Computed values

Calculations on LiAuSb in F-43m with r2SCAN yield a density of states at the Fermi level of 0.407 states/eV per atom and a mean Fermi velocity of 8.391 10⁵ m/s.
With PBEsol, we obtain for a sheet of SnSiS2Se2 (+2.4% biaxial strain in its plane) an energy relative to the unstrained cell of 12.74 meV/atom and a mean in-plane stress, positive in tension of 2.290 N/m.
With PBE, we obtain for Mg2Pb3Se5 in I4/mmm a lattice constant a of 4.277 Å, a lattice constant c of 29.42 Å, a density of 6.573 g/cm³, a mean distance to the nearest neighbour of 2.797 Å, a shortest distance from Mg to its first shell of neighbours of 2.638 Å and a longest distance from Mg to its first shell of neighbours of 3.026 Å.
Calculations on HfO2 in P3121 (under +3% shear between [11-20] and [1-100]) with PBEsol yield an energy relative to the unstrained cell of 1.074 meV/atom and a shear stress of 0.469 GPa.
Calculations on TaNiSi in F-43m with LAK yield a lowest optical phonon at the zone centre (negative if imaginary) of 229.4 cm⁻¹.
Calculations on Co2Ni3Si10 in Immm with r2SCAN yield a longest distance from Co to its first shell of neighbours of 2.307 Å.
With PBEsol, we obtain for Pt2NiCu3 in Cm (ε_biax = -3% in the (001) plane) (remark: doubtful) an energy relative to the unstrained cell of 30.57 meV/atom.
Calculations on a 2D form of PtPdSe2S2 (-0.8% in-plane biaxial strain) with PBEsol yield an electron affinity of 4.28 eV.
Calculations on ZrCo6Ge3Si3 in P-6m2 with MS2 yield a density of states within about 0.4 eV of the Fermi level of 0.477 states/eV per atom.
With PBE+D3(BJ), we obtain for tetradymite-type Sb2SeTe2 (uniaxial strain ∥ [0001]: +3.6%) (remark: without LO-TO splitting) a top optical phonon of 183 cm⁻¹. Experimentally, unstrained Sb2SeTe2 (rhombohedral tetradymite-type, R-3m) has a highest zone-centre phonon of 168 cm⁻¹ (300 K, polarised micro-Raman).
Calculations on zinc blende PbS with PET-OMat-S (machine-learned potential) yield a volume of 36.4 Å³ per atom. In the lab, PbS (Fm-3m) shows a volume of 26.15 Å³/atom (diffraction).
Calculations on SiSn in P63mc with GFN1-xTB (tight binding) yield a volume of 27.5 Å³ per atom.
Calculations on ScCu2GaO4 in P-3m1 (+1.5% biaxial strain in the (0001) plane) with r2SCAN yield an energy relative to the unstrained cell of 4.186 meV/atom and a mean in-plane stress, positive in tension of 3.694 GPa.
Calculations on TaMo in R-3m (under 6 GPa) with PBEsol yield a density of states within about 0.2 eV of the Fermi level of 0.885 states/eV per atom and a mean Fermi velocity of 6.006 10⁵ m/s.
Calculations on zinc blende BN with r2SCAN (remark: without LO-TO splitting) yield a top optical phonon of 1041 cm⁻¹. In the lab, BN (F-43m) shows a highest zone-centre phonon of 1055 cm⁻¹ (zinc blende, UV Raman).
Calculations on CuAu-ordered AgInSe2 (ε_biax = +1.5% in the (110) plane) with LDA yield a lowest optical phonon at the zone centre (negative if imaginary) of 33.85 cm⁻¹.
With PET-OMAD-S (machine-learned potential), we obtain for Pt2TaSi in Pmc21 (uniaxial strain ∥ [001]: -0.75%) a volume of 15.3 Å³ per atom.
With WC, we obtain for ordered W0.5Mo0.5Co3 in P-6m2 a net moment of 0.19 μB per atom.
Calculations on Sc3GaAl2N6 in Cm (+1.12% shear strain between [100] and [001]) with PBEsol yield a hole mass (harmonic mean over directions) of 1.516 m_e, an energy relative to the unstrained cell of 0.488 meV/atom and a shear stress of 1.148 GPa.
Calculations on ordered NaCl0.5Br0.5 in P4/mmm with MACE-MPA-0 (machine-learned potential) yield an elastic constant C11 of 69.43 GPa, an elastic constant C12 of -2.39 GPa, an elastic constant C13 of -2.22 GPa, an elastic constant C33 of 70.37 GPa and an elastic constant C44 of -6.65 GPa.
Calculations on NaCuO in P4/mmm with PBEsol yield a mean electron mass of 0.54 electron masses.
Calculations on KSbS2 in C2/c (under +2.25% shear between [001] and [010]) with MACE-MPA-0 (machine-learned potential) yield an energy relative to the unstrained cell of 0.203 meV/atom and a shear stress of 0.096 GPa.
Calculations on Ca2Ge in P63/mmc with PET-MAD-S 1.6 (machine-learned potential) yield a volume of 26.3 Å³ per atom. Experimentally, Ca2Ge (P63mc) has a volume of 31.39 Å³/atom (diffraction).
Calculations on ordered Sr0.5Ca0.5PbO3 in P4/mmm with HSE06 yield a calculated band gap of 0.00 eV.
With SCAN, we obtain for TiMoN in I41md (uniaxial strain ∥ [100]: -1.2%) a density of states within about 0.2 eV of the Fermi level of 0.771 states/eV per atom.
Calculations on Ta4B3 in R3m (in the Ta4C3 lattice) with PBE yield a mean distance to the nearest neighbour of 2.211 Å and a mean distance from the B site to its 6 nearest neighbours of 2.232 Å.
With PET-OMat-S (machine-learned potential), we obtain for W2MoCrC4 in Cm a shear modulus (Hill average) of 239.5 GPa, a Young's modulus (Hill average) of 583.3 GPa, a highest zone-centre vibration of the computed cell of 772.4 cm⁻¹, an energy relative to the Pmm2 order with 44% unlike pairs of -1.463 meV/atom, a Poisson's ratio (Hill average) of 0.218 and a longitudinal speed of sound in a polycrystal of 7.538 km/s.
With r2SCAN, we obtain for H2PbFe2As2O10 in C2/m (spins alternating (110) planes) a net moment of 0.00 μB per atom.
Calculations on Ba2CuS3 in P-6 with PBEsol+D3(BJ) yield a net moment of 0.12 μB per atom.
With HSE06@PBE, we obtain for WSeTe in P-6m2 a calculated band gap of 1.16 eV.
With GFN1-xTB (tight binding), we obtain for V5CN4 in I4/m an elastic constant C44 of 70.38 GPa, a Poisson's ratio (Hill average) of 0.308, a longitudinal speed of sound in a polycrystal of 6.656 km/s, a transverse speed of sound in a polycrystal of 3.507 km/s and an elastic Debye temperature of 575.1 K.
With PBEsol, we obtain for Sr2TaSnO6 in P4/mmm a volume of 14.1 Å³ per atom.